Within HSE06, NaPb$_{2}$SbTe$_{4}$ (C2/m, no. 12) is found to have a calculated band gap E$_{g}$ of 0.95 eV.
Within r²SCAN+rVV10, CaGaSi (P$\bar{6}$m2, no. 187) is found to have a net spin moment of 0.00 μB/atom.
N$_{2}$NbY (P6$_{3}$/mmc, no. 194) was studied in r²SCAN+rVV10, where its density ρ equals 7.20 g/cm3, its decomposition energy (negative if stable) equals -8 meV/atom and its cohesive energy equals 6.91 eV/atom.
Br$_{3}$CsCu$_{2}$ (Cmcm, no. 63) was studied in DD-r²SCANH with spin-orbit coupling, where its calculated band gap E$_{g}$ equals 4.28 eV. Experiment gives Br3CsCu2 (Cmcm) an optical gap of 3.89 eV (powder, photoluminescence excitation peak at room temperature).
Within PBEsol, Cu$_{3}$Pd$_{2}$Sr (P6/mmm, no. 191) is found to have a ρ(300 K) of 7.3 μΩ·cm.
Within r²SCAN, Rb₂LiYBr₆ (I4/m, No. 87) is found to have a net spin moment of 0.00 μB/atom.
Within r²SCAN+rVV10, Ac3ZrSb3Te2 (P63/mcm) is found to have a calculated band gap E$_{g}$ of 0.00 eV.
Ir$_{2}$ScSi$_{2}$ (I4/mmm, no. 139) was studied in r²SCAN, where its net spin moment equals 0.00 μB/atom.
SrCd2Ge2 (I4/mmm) was studied in PBEsol, where its logarithmic average phonon frequency ω$_{log}$ equals 8.0 meV, its defect-free London length λ$_{L}$ equals 61 nm, its intrinsic coherence length ξ$_{0}$ equals 91 nm, its superconducting gap variation over the Fermi surface equals 37 % and its electron–phonon coupling constant times mean square phonon energy equals 119 meV².
Within r²SCAN, HgInMg (Pmma, no. 51) is found to have a ΔH$_{f}$ of -0.12 eV/atom.
Hg$_{7}$Zr (Fm$\bar{3}$m, no. 225) was studied in r²SCAN, where its net spin moment equals 0.24 μB/atom.
PbSe$_{4}$Ta$_{2}$ (R3m, no. 160) was studied in r²SCAN (remark: the magnetic order is undecided), where its largest local moment equals 0.19 Bohr magnetons, its magnetisation μ$_{0M}$ equals 0.03 T, its absolute value of the spin polarization at E$_{F}$ equals 24 % and its energetic preference for ferromagnetism over the lowest-lying alternative ordering equals 2 meV per magnetic atom.
Al$_{3}$Ca$_{2}$Mg (P6$_{3}$/mmc, no. 194) was studied in r²SCAN, where its ΔH$_{f}$ equals -0.28 eV/atom.
Within HSE06+D3, MoSeTe (Pnnm, no. 58) is found to have a calculated minimum vertical gap between the valence and conduction bands of 1.16 eV, a density ρ of 8.01 g/cm3 and a decomposition energy (negative if stable) of 11 meV/atom.
KMnSb (P4/nmm, no. 129) was studied in r²SCAN+rVV10, where its atomic volume equals 28.9 Å³ per atom. When it is measured, the volume is 29.00 Å³/atom (diffraction).
AsCaH$_{2}$Ni (P$\bar{6}$m2, no. 187) was studied in PBEsol with the coupling to phonons, where its electronic specific heat coefficient γ equals 4.02 mJ/(mol K²).
Within r²SCAN, of the electrons alone, at long wavelengths, AuLaO$_{2}$ (P6$_{3}$/mmc, no. 194) is found to have a refr. index of 2.177 and a birefringence magnitude of 0.015.
Within HSE06, ThW2O8 (P-3m1) is found to have a calculated band gap E$_{g}$ of 5.91 eV.
Within r²SCAN, fully quasi-harmonic, NbO$_{6}$Sr$_{2}$Ti (I4/m, no. 87) is found to have a direction-averaged CLTE at 300 K (full QHA with r2SCAN) of 10.0 ×10⁻⁶ K⁻¹.
As$_{5}$Nd$_{3}$Ti (P6$_{3}$/mcm, no. 193) was studied in r²SCAN+rVV10, where its ΔH$_{f}$ equals -1.38 eV/atom.
In6WO12 (R-3) was studied in HSE06, where its calculated minimum vertical gap between the valence and conduction bands equals 3.72 eV.
AsCa$_{2}$H (Cmcm, no. 63) was studied in HSE06, where its calculated band gap E$_{g}$ equals 1.79 eV.
Within a learned potential, harmonic, on a structure that the potential relaxed and DFT didn't, O$_{4}$SeTe (P2$_{1}$, no. 4) is found to have a frequency of the softest zone-centre optic mode with a machine-learning interatomic potential (negative when imaginary) of 42 cm-1, a highest zone-centre mode wavenumber from an ML force field neglecting LO/TO splitting of 951 cm-1, a lowest vibrational wavenumber among modes that double the unit cell (machine-learned force field, negative when imaginary) of 19 cm-1, a most negative phonon frequency (MLIP, 0 if no imaginary modes) of 0 cm-1, a highest phonon frequency from a machine-learned interatomic potential of 979 cm-1 and an average vibrational frequency calculated with a machine-learned force field of 350 cm-1.
MgAgGe (P4/nmm) was studied in phonons alone in r²SCAN, at 300 K, where its r2SCAN electron mean free path at 300 K equals 11.4 nm.
indium sesquiselenide (In$_{2}$Se$_{3}$) (R3m, no. 160) was studied in HSE06+D3, where its calculated band gap E$_{g}$ equals 1.45 eV. In the lab, it shows a band gap of 1.25 eV (alpha (3R), rhombohedral layered, 300 K, scanning tunnelling spectroscopy).
tetragonal AuCl$_{3}$Cs perovskite (gap: own, wavelength: 589, thickness: 30) was studied in r²SCAN with independent particles and r²SCAN's gap, where its IPA optical dielectric constant equals 8.13.
PbS$_{2}$Ta (P6$_{3}$/mmc, no. 194) was studied in r²SCAN+rVV10, where its ΔH$_{f}$ equals -1.02 eV/atom.
AgF$_{3}$Mg (R$\bar{3}$, no. 148) was studied in evGW0 from PBE, where its evGW0 direct band gap equals 5.78 eV.
Ru3SnC (Pm-3m) was studied in r²SCAN, where its density ρ equals 10.72 g/cm3, its decomposition energy (negative if stable) equals 104 meV/atom, its cohesive energy equals 5.90 eV/atom and its N(E$_{F}$) equals 0.26 per eV per atom.
AsCdPd (F$\bar{4}$3m, no. 216) was studied in r²SCAN+rVV10, where its net spin moment equals 0.00 μB/atom.
Within r²SCAN, LiPbSb$_{2}$ (P$\bar{3}$m1, no. 164) is found to have a ΔH$_{f}$ of -0.13 eV/atom.
Within anisotropic Eliashberg theory in PBEsol, Tc$_{3}$Ti (P4/mmm, no. 123) is found to have a superconducting transition temperature from anisotropic Eliashberg theory of 9.6 K. In the lab, Ti0.25Tc0.75 (alloy, bcc, Im-3m) shows a superconducting temperature of 5.1 K (polycrystal, as-cast, inductive).